DFT results

Crystal & Symmetry & Case & Functional & Remark & Result & measured \\
\hline
beta-gallium(III) nitride & - & - & r2SCAN & - & mean atomic volume 11 Å^3/atom & GaN (P63mc): volume = 11.52 Å³/atom (diffraction) \\
hcp copper & - & +2% biaxial strain in the (0001) plane & r2SCAN & doubtful & E_strain 8.359 meV atom⁻¹ & - \\
monoclinic ordered Zr0.25Ti0.75O2 & C2/m & at 6 GPa & GFN1-xTB (tight binding) & - & mean atomic volume 9 Å^3/atom & - \\
monoclinic PtHfS4 & P2/m & - & optB88-vdW & without LO-TO splitting & highest Γ-point phonon frequency 338 cm⁻¹ & - \\
orthorhombic IrRu3 & Imm2 & -1.6% biaxial strain in the (100) plane & PBE & - & mean atomic volume 14 Å^3/atom & - \\
tetragonal SnZrBa2Se6 & P4/mmm & - & SCAN & - & computed energy gap 0.0 eV & - \\
KCdSb & P4/nmm & -2% biaxial strain in the (001) plane & LDA & - & mean atomic volume 29 Å^3/atom & - \\
HfTiO4 & I-4m2 & +2.4% biaxial strain in the (001) plane & r2SCAN & - & E_strain 13.33 meV atom⁻¹; mean biaxial stress (tension positive) 7.065 GPa & - \\
trigonal AlInYN3 & P-3m1 & P-3m1 order with 33% unlike pairs & PBEsol & - & electron band mass 0.41 m0 & - \\
InAlP2 & P-4m2 & - & PBEsol+D3(BJ) & - & directionally averaged hole effective mass (harmonic mean) 0.233 m0 & - \\
ordered W0.5Mo0.5S2 & - & ultrathin sheet, -0.75% biaxial strain in its plane & PBEsol & doubtful & electron band mass 0.65 m0 & - \\
hexagonal Co2YSi & P63/mmc & - & PBE & - & mean atomic volume 14 Å^3/atom & - \\
orthorhombic ordered W0.25Mo0.75 & Cmmm & - & LDA & - & mean atomic volume 15 Å^3/atom & - \\
CoTa2O6 & P42/mnm & spins alternating (001) planes & PBEsol & - & net magnetic moment μ 0.0 Bohr magnetons per atom & - \\
cubic indium(I) oxide & Pn-3m & - & PBEsol+SOC & - & mean atomic volume 21 Å^3/atom & - \\
trigonal GaAl2NSb2 & P3m1 & - & PBEsol & - & mean atomic volume 23 Å^3/atom & - \\